## tetragonal CdLi$_2$SiSe$_4$ [I$\bar{4}$], -0.8% axial strain in the [100] direction
DFT-HSE06 results
c-axis lattice parameter: 11.15 Å
crystal density: 4.021 g/cm3
mean NN distance: 2.398 Å
smallest first-neighbour distance of silicon: 2.278 Å
distance from silicon to the furthest atom in its first coordination sphere: 2.279 Å
avg. transverse strain ε$_T$: 0.272 %

## SnPbGe3Si3 [Pm], -1.6% biaxial strain in the (001) plane
DFT-r2SCAN results
remark: doubtful: the gap is so narrow that the bands may be crossed or inverted
calculated minimum direct energy gap: 0.042 eV

## monoclinic Co$_2$Ca$_2$Ge$_2$C [C2/m]
DFT-r2SCAN results
mean atomic volume: 16.4 Å³ per atom

## monoclinic CdIrSr$_2$ [Cm]
DFT-HSE06 results
DOS within ~0.2 eV of E$_F$: 0.646 states/eV per atom
mean Fermi velocity ⟨v$_F$⟩: 4.332 10⁵ m/s
G$_{Hill}$: 7.19 GPa
Young's modulus E in the Hill approximation: 19.54 GPa
ν$_H$: 0.359
v$_L$ (polycrystal): 2.424 km s⁻¹

## tetragonal PtTa$_4$ [I4/m]
DFT-HSE06 results
mean atomic volume: 17.4 Å³ per atom

## KAgPCl6 [C2]
WC results
remark: doubtful: it includes the strain energy of another functional's geometry
heat of formation: -0.83 eV per atom

## CuPt-ordered Ga$_2$AsSb, +3% isotropic strain within the (0001) plane
DFT-PBEsol results
DOS within ~0.2 eV of E$_F$: 0.052 states/eV per atom
ΔE vs. the undeformed cell: 17.38 meV per atom
direction-averaged in-plane stress σ$_{ip}$ (positive for tension): 3.417 GPa

## cubic IrMo$_3$ [Pm$\bar{3}$n], -1% axial strain in the [111] direction
DFT-HSE06 results
calculated electronic band gap: 0.00 eV
measured: unstrained IrMo3 (Pm-3n): band gap = 0 eV (a metal, no gap)

## tetragonal InV$_2$HfC [P4/mmm]
DFT-PBEsol results
DOS within ~0.4 eV of E$_F$: 0.864 states/eV per atom
Γ-point frequency of the computational cell's topmost phonon branch: 668.2 cm⁻¹

## tetragonal Zn$_2$Cu$_2$Ca [I4/mmm]
DFT-HSE06 results
DOS within ~0.2 eV of E$_F$: 0.325 states/eV per atom

## orthorhombic Zn$_3$HgSeTe$_3$ [Amm2]
DFT-PBEsol results
G$_{Hill}$: 20.13 GPa
Young's modulus E in the Hill approximation: 53.16 GPa
ν$_H$: 0.321
v$_L$ (polycrystal): 3.466 km s⁻¹
shear sound speed (polycrystalline): 1.780 km s⁻¹
Debye temperature from elastic wave velocities: 195.3 K

## tetragonal Li$_2$RbCsTe$_2$ [P4mm]
r²SCAN+D3(BJ)-ATM results
mean atomic volume: 33.4 Å³ per atom

## rhombohedral FeCsF$_6$ [R$\bar{3}$m]
HISS results
harmonic average of the effective mass of holes over crystal directions: 5.714 m0
G$_{Hill}$: 5.21 GPa
Young's modulus E in the Hill approximation: 13.67 GPa
C$_{11}$: 21.46 GPa
C$_{12}$: 8.75 GPa
C$_{13}$: 5.83 GPa

## cubic ZnS, -3% isotropic strain within the (111) plane
DFT-PBEsol results
remark: without LO-TO splitting
highest optical phonon frequency at Γ: 297 cm⁻¹
measured: unstrained ZnS (F-43m): highest zone-centre phonon = 276.9 cm⁻¹ (inelastic neutron scattering at room temperature)

## hexagonal ScRbS$_2$ [P6$_3$/mmc]
DFT-HSE06 results
calculated electronic band gap: 2.86 eV

## trigonal RbCsTeF$_6$ [P3]
DFT (LDA) results
heat of formation: -2.57 eV per atom

## CaNiCuSi [P63mc]
DFT-PBEsol results
incompressibility: 82 GPa

## cubic CmCo$_2$ [Fd$\bar{3}$m]
DFT-PBEsol results
remark: not the ground state
incompressibility: 109 GPa

## hexagonal TiAs [P$\bar{6}$m2], -3% isotropic strain within the (0001) plane
DFT-PBEsol results
DOS within ~0.2 eV of E$_F$: 0.902 states/eV per atom
mean Fermi velocity ⟨v$_F$⟩: 2.518 10⁵ m/s
spin polarization ratio near the Fermi energy: -27.16 %
largest local magnetic moment (spin contribution): 0.456 Bohr magnetons
ΔE vs. the undeformed cell: 16.20 meV per atom
direction-averaged in-plane stress σ$_{ip}$ (positive for tension): -4.960 GPa

## B2 FeCo, -3% (111) biaxial strain, out-of-plane dimension fixed
PBEsol+DMFT results
highest long-lived on-site d-electron moment in the paramagnetic (PM) phase: 2.254 Bohr magnetons
maximum equal-time d-shell moment: 2.579 Bohr magnetons

## tetragonal Al$_2$AgLiSe$_4$ [I$\bar{4}$2m]
AM05 results
remark: doubtful
harmonic average of the effective mass of holes over crystal directions: 0.913 m0

## B2NP [P-4m2], +3% biaxial strain in the (110) plane
DFT-r2SCAN results
mean atomic volume: 9.0 Å³ per atom

## tetragonal GaPdBaSi$_2$ [I4mm]
mBEEF results
calculated electronic band gap: 0.00 eV

## rhombohedral Al$_3$CoTa$_2$ [R$\bar{3}$m]
DFT (LDA) results
mean atomic volume: 14.1 Å³ per atom

## L10 RhV
DFT-HSE06 results
mean atomic volume: 13.2 Å³ per atom
measured: volume = 13.58 Å³/atom (diffraction)

## rhombohedral PbMnO$_3$ [R$\bar{3}$]
DFT-PBEsol results
heat of formation: -1.55 eV per atom

## rhombohedral NbAl$_2$LiO$_6$ [R3]
DFT-PBEsol results
static ε$_r$: 15.3

## rhombohedral CoRuVSi$_3$ [R3m], -2% isotropic strain within the (0001) plane
WC results
calculated electronic band gap: 0.00 eV

## K2PbBi2 [Ibam]
PET-MAD-S 1.6 (machine-learned potential) results
heat of formation: -0.34 eV per atom

## orthorhombic AgCuY$_2$Sr$_2$Se$_6$ [Amm2]
DFT-PBEsol results
mean atomic volume: 24.1 Å³ per atom

## anatase TiO2 [I41/amd], +1% biaxial strain in the (100) plane
rigid-ion Morse (force field) results
ΔE vs. the undeformed cell: 2.015 meV per atom
direction-averaged in-plane stress σ$_{ip}$ (positive for tension): 2.757 GPa

## SiGe [P-4m2]
DFT-PBEsol results
lowest zone-center optical phonon frequency (negative if imaginary): 78.68 cm⁻¹
directionally averaged lattice thermal conductivity κ$_L$ at 300 K: 35.47 W/(m K)
κ$_{ph}$(300 K) perpendicular to the c axis: 39.76 W/(m K)
c-axis lattice thermal conductivity at 300 K: 26.88 W/(m K)
average lattice thermal conductivity of the isotopically pure crystal at 300 K: 39.59 W/(m K)